Calculated properties

r2SCAN-L predicts that a rhenium dopant on a zinc site (Re_Zn) in LiNbO3-type zinc tin trioxide (space group R3c, No. 161) (1 in 8) has a computed widest gap near the Fermi level of 1.141 eV and a computed gap between filled and empty levels of 0.582 eV. In experiments on undoped ZnSnO3 (R3c), the band gap is 3.4 eV.

hybrid DFT (HSE06) predicts that a neutral iodine vacancy defect (Vac_I) (site 2 of 2) in Sn3Br2I4 (space group P-3m1, No. 164) (36-atom cell) has a computed widest gap near the Fermi level of 0.618 eV, a computed gap between filled and empty levels of 0.419 eV, a net spin moment of the cell of 1 μB and a largest spin moment on one atom of 0.124 μB.

hybrid DFT (HSE06) predicts that Br substituting for Se (site 3 of 4) in MgZnSSe (space group Pm) (25% Br) has a computed widest gap near the Fermi level of 2.515 eV and a computed gap between filled and empty levels of 0.000 eV.

hybrid DFT (HSE06) gives rubidium on the potassium site in FrKCl$_2$ (space group R$\bar{3}$m) (1 in 7) a computed widest gap near the Fermi level of 5.778 eV and a computed gap between filled and empty levels of 5.778 eV.

hybrid DFT (HSE06) gives an antimony dopant on a germanium site (Sb_Ge) (site 1 of 2) in CdSnGe2O7 (space group Imma, No. 74) (1 in 8) a computed widest gap near the Fermi level of 2.106 eV and a computed gap between filled and empty levels of 0.000 eV.

hybrid DFT (HSE06) predicts that Rb substituting for K in K2HfH6 (space group P-62m) (8.33% Rb) has a computed widest gap near the Fermi level of 4.843 eV and a computed gap between filled and empty levels of 4.843 eV.

HSEsol gives chalcopyrite-type zinc germanium diphosphide a computed widest gap near the Fermi level of 1.806 eV and a computed gap between filled and empty levels of 1.806 eV. Measurements on it find a band gap of 2.0 eV (single crystal, absorption edge and electroreflectance).

hybrid DFT (HSE06) gives a neutral calcium vacancy defect (Vac_Ca) in Ca3GeN3 (space group R-3, No. 148) (28-atom cell) a computed widest gap near the Fermi level of 0.975 eV and a computed gap between filled and empty levels of 0.975 eV.

hybrid DFT (HSE06) predicts that tetragonal zircon bismuth vanadium tetraoxide (space group I4_1/amd, No. 141) has a computed widest gap near the Fermi level of 3.744 eV and a computed gap between filled and empty levels of 3.744 eV.

DFT (PBEsol) gives In substituting for Sn in FrSnTe3 (space group P-1) (1 in 6) a computed widest gap near the Fermi level of 0.716 eV and a computed gap between filled and empty levels of 0.000 eV.

DD-r2SCANH gives Ga substituting for Cu in delafossite YCuO2 (space group R-3m) (1 in 13) a computed widest gap near the Fermi level of 2.785 eV and a computed gap between filled and empty levels of 2.785 eV. When undoped YCuO2 (phase not stated) is measured, the optical gap is 3.5 eV.

r2SCAN+D3(BJ) predicts that a cadmium dopant on a gallium site (Cd_Ga) (site 2 of 3) in Cu4Ga3AlO8 (space group P2/m, No. 10) (1 in 6) has a computed widest gap near the Fermi level of 1.293 eV and a computed gap between filled and empty levels of 0.000 eV.

HISS gives a sheet of CaMgP2Se6 a computed widest gap near the Fermi level of 3.535 eV and a computed gap between filled and empty levels of 3.535 eV.

hybrid DFT (HSE06) predicts that a neutral Li interstitial in CdZn2SeTe2 (space group C222) (24-atom cell) has a computed widest gap near the Fermi level of 0.756 eV and a computed gap between filled and empty levels of 0.000 eV.

RS-DDH gives strontium carbonate (space group Ama2, No. 40) a computed widest gap near the Fermi level of 8.584 eV and a computed gap between filled and empty levels of 8.584 eV.

B3LYP gives Ga3Al5P4As4 (space group R3m) a computed widest gap near the Fermi level of 2.336 eV and a computed gap between filled and empty levels of 2.336 eV.